Ca2Pt2Ga (C2/m)
functional: r2SCAN
lattice parameter a: 7.060 Å
length of lattice vector b: 8.872 Å
unit-cell parameter c: 4.198 Å
ρ: 8.493 g/cm³
⟨dNN⟩: 2.750 Å
average bond length from Pt to its 10 closest atoms: 2.912 Å

Ga3NP2 (Imm2)
functional: PBEsol
lattice parameter a: 3.625 Å
length of lattice vector b: 10.93 Å
unit-cell parameter c: 5.084 Å
ρ: 4.700 g/cm³
⟨dNN⟩: 2.097 Å
minimum distance from Ga to its nearest neighbors: 1.959 Å

CuAlTe2 (Pm)
functional: r²SCAN+D3(BJ)
lattice parameter a: 4.086 Å
length of lattice vector b: 4.079 Å
unit-cell parameter c: 6.280 Å
ρ: 5.485 g/cm³
⟨dNN⟩: 2.631 Å
conventional unit cell angle β: 90.85 deg
lab value: CuAlTe2 (chalcopyrite, I-42d): density 5.5 g/cm³

HgZn4Te5 (R3m), at 1.5 GPa
functional: HSE06
lattice parameter a: 4.356 Å
unit-cell parameter c: 53.52 Å
ρ: 6.230 g/cm³
⟨dNN⟩: 2.650 Å
minimum distance from Zn to its nearest neighbors: 2.628 Å
largest Zn–ligand distance in the first coordination shell: 2.655 Å

MgCd2WO6 (R3), at 5 GPa
functional: r2SCAN
lattice parameter a: 5.383 Å
unit-cell parameter c: 13.41 Å
ρ: 7.833 g/cm³
⟨dNN⟩: 1.982 Å
minimum distance from W to its nearest neighbors: 1.915 Å
largest W–ligand distance in the first coordination shell: 1.916 Å

SnSiO4 (P2/c)
functional: r2SCAN
lattice parameter a: 4.466 Å
length of lattice vector b: 5.371 Å
unit-cell parameter c: 4.820 Å
ρ: 6.066 g/cm³
⟨dNN⟩: 1.814 Å
conventional unit cell angle β: 93.45 deg

ScAs3Se4Te2 (Cm)
functional: r²SCAN+D3(BJ)
lattice parameter a: 19.87 Å
length of lattice vector b: 3.837 Å
unit-cell parameter c: 6.902 Å
ρ: 5.347 g/cm³
⟨dNN⟩: 2.555 Å
conventional unit cell angle β: 96.98 deg

Ca10CuAg (I4/mmm)
functional: r2SCAN
lattice parameter a: 5.323 Å
unit-cell parameter c: 30.62 Å
ρ: 2.190 g/cm³
⟨dNN⟩: 3.467 Å
minimum distance from Ag to its nearest neighbors: 3.171 Å
largest Ag–ligand distance in the first coordination shell: 3.171 Å

double perovskite Sr2AlTaO6 (Fm-3m)
functional: HSE06
lattice parameter a: 7.785 Å
ρ: 6.747 g/cm³
⟨dNN⟩: 2.089 Å
lab value: a = 7.795 Å (polycrystal)

KLiMgO2 (C2/m)
functional: HSE06
lattice parameter a: 10.82 Å
length of lattice vector b: 3.352 Å
unit-cell parameter c: 8.276 Å
ρ: 2.613 g/cm³
⟨dNN⟩: 2.129 Å
conventional unit cell angle β: 119.9 deg

Ge3N4 (P31c), biaxial ε∥ = +1.2%, (11-20) plane
functional: r2SCAN
lattice parameter a: 8.271 Å
unit-cell parameter c: 6.011 Å
ρ: 5.162 g/cm³
⟨dNN⟩: 1.840 Å
minimum distance from N to its nearest neighbors: 1.833 Å
largest N–ligand distance in the first coordination shell: 1.861 Å
lab value: unstrained Ge3N4 (α, P31c): a = 8.196, c = 5.93 Å, density 5.25 g/cm³

Al5N2P2As (R3m)
functional: r2SCAN
lattice parameter a: 3.586 Å
unit-cell parameter c: 44.64 Å
ρ: 3.004 g/cm³
⟨dNN⟩: 2.115 Å
minimum distance from P to its nearest neighbors: 2.274 Å
largest P–ligand distance in the first coordination shell: 2.343 Å

CaVZnF6 (P312), biaxial ε∥ = +3.6%, (0001) plane
functional: HSE06
lattice parameter a: 5.543 Å
unit-cell parameter c: 4.625 Å
ρ: 3.649 g/cm³
⟨dNN⟩: 2.097 Å
minimum distance from Ca to its nearest neighbors: 2.313 Å
largest Ca–ligand distance in the first coordination shell: 2.313 Å

CuSi2P3 (Imm2), biaxial ε∥ = -3%, (100) plane
functional: r2SCAN
lattice parameter a: 3.757 Å
length of lattice vector b: 10.69 Å
unit-cell parameter c: 5.111 Å
ρ: 3.440 g/cm³
⟨dNN⟩: 2.199 Å
minimum distance from Cu to its nearest neighbors: 2.223 Å

Zr2N2Te (P6_3/mmc)
functional: r2SCAN
lattice parameter a: 3.705 Å
unit-cell parameter c: 14.08 Å
ρ: 6.706 g/cm³
⟨dNN⟩: 2.347 Å
minimum distance from Te to its nearest neighbors: 3.099 Å
largest Te–ligand distance in the first coordination shell: 3.705 Å

In5PAs3Sb (R3m)
functional: r2SCAN
lattice parameter a: 4.354 Å
unit-cell parameter c: 53.42 Å
ρ: 5.405 g/cm³
⟨dNN⟩: 2.638 Å

Ta3VCo2 (Fmm2)
functional: r2SCAN
lattice parameter a: 4.905 Å
length of lattice vector b: 8.465 Å
unit-cell parameter c: 8.457 Å
ρ: 13.46 g/cm³
⟨dNN⟩: 2.520 Å
average bond length from V to its 15 closest atoms: 2.924 Å

Nb6CN5 (P-6m2)
functional: r2SCAN
lattice parameter a: 2.969 Å
unit-cell parameter c: 17.22 Å
ρ: 8.075 g/cm³
⟨dNN⟩: 2.223 Å

VClBr3 (Pmn2_1), at 1 GPa
functional: r²SCAN+D3(BJ)
lattice parameter a: 7.567 Å
length of lattice vector b: 6.346 Å
unit-cell parameter c: 6.179 Å
ρ: 3.650 g/cm³
⟨dNN⟩: 2.219 Å
minimum distance from V to its nearest neighbors: 2.136 Å

Ga2PAs (P3m1), biaxial ε∥ = -0.5%, (0001) plane
functional: r2SCAN
lattice parameter a: 3.897 Å
unit-cell parameter c: 6.473 Å
ρ: 4.787 g/cm³
⟨dNN⟩: 2.382 Å
minimum distance from P to its nearest neighbors: 2.368 Å
largest P–ligand distance in the first coordination shell: 2.378 Å

Cs3VO2S2 (Imm2)
functional: PBEsol
lattice parameter a: 6.520 Å
length of lattice vector b: 10.49 Å
unit-cell parameter c: 7.454 Å
ρ: 3.557 g/cm³
⟨dNN⟩: 2.334 Å

TaMo6 (R-3m), -2% biaxial strain in the (0001) plane
functional: r2SCAN
lattice parameter a: 4.393 Å
unit-cell parameter c: 19.62 Å
ρ: 11.49 g/cm³
⟨dNN⟩: 2.693 Å
minimum distance from Ta to its nearest neighbors: 2.712 Å
largest Ta–ligand distance in the first coordination shell: 2.826 Å

RbTlS2 (P-6m2)
functional: HSE06
lattice parameter a: 5.143 Å
unit-cell parameter c: 5.778 Å
ρ: 4.440 g/cm³
⟨dNN⟩: 2.706 Å

In6PAs3Sb2 (P-4m2)
functional: r2SCAN
lattice parameter a: 4.404 Å
unit-cell parameter c: 18.66 Å
ρ: 5.450 g/cm³
⟨dNN⟩: 2.672 Å